compound  symmetry  method  atomic volume [Å³ per atom]  expt.
Co7Fe  P-6m2, #187  PBEsol  10.5  -
MoS3SeW  P3m1, #156  GFN1-xTB (tight binding)  17.7  -
aluminum nitride (AlN)  -  PET-OMat-S (machine-learned potential)  10.6  volume = 10.43 Å³/atom (diffraction)
aluminum arsenide (AlAs)  -  r²SCAN  22.9  volume = 22.67 Å³/atom (diffraction)
AgH4Li3Pd2  Amm2, #38  PET-MAD-S 1.6 (machine-learned potential)  10.3  -
ilmenite silver bismuthate  -  PW91  15.4  volume = 14.81 Å³/atom (diffraction)
Cs3CuS  P63/mmc  PBEsol  50.6  -
Ba2O6TiZr  Fm-3m, #225  MACE-MPA-0 (machine-learned potential)  14.2  -
As7Ga8P  Cm, #8  PBE  23.4  -
Al2Ga2O8Si  C2/m, #12  r2SCAN+D4  10.0  -
Ga3InPSb3  Pm, #6  vdW-DF-cx  28.8  -
ZrTiN2Cl2  P2/m  PBE+D3(BJ)  15.9  -
Ge4Si2Ti2W  C2, #5  r²SCAN  14.9  -
Cd2MgS3  Pmn21, #31  PET-MAD-S 1.6 (machine-learned potential)  24.4  -
BrFNa2  P4/mmm, #123  PBE  21.5  -
Cl3HK2Na2  I4/mmm, #139  MACE-MPA-0 (machine-learned potential)  26.3  -
BeTa3Ga  Cmmm  PBEsol  15.0  -
FeCo2  P-6m2  EAM (force field)  11.2  -
Ge4Sn  C2/m, #12  PBE  26.2  -
Cs2SnBr3I3  Fmm2  PBE  44.5  -
rock-salt gadolinium nitride  -  SevenNet-l3i5 (machine-learned potential)  15.5  volume = 15.62 Å³/atom (diffraction)
Co3NiSi4  R3, #146  GFN1-xTB (tight binding)  11.7  -
zinc-blende silicon carbide  -  PBEsol  10.4  volume = 10.35 Å³/atom (diffraction)
GaInS3  R-3, #148  PET-MAD-S 1.6 (machine-learned potential)  20.1  -
CHfMoN  P3m1, #156  r²SCAN  11.2  -
MoSTe  R3m, #160  r2SCAN+D3(BJ)  21.1  -
Ge3O8Sn  P2, #3  PBEsol  9.9  -
BCuLaO5Sr  P4bm, #100  r²SCAN  12.5  -
CaSn3Se4  Pm-3m  PBE  27.5  -
WMoTe4  C2/m  PBE+D3(BJ)  24.2  -
GeIn2O7Si  Cm, #8  MACE-MPA-0+D3(BJ) (machine-learned potential)  12.7  -
AsCdIZn  R3m, #160  PET-MAD-S 1.6 (machine-learned potential)  30.9  -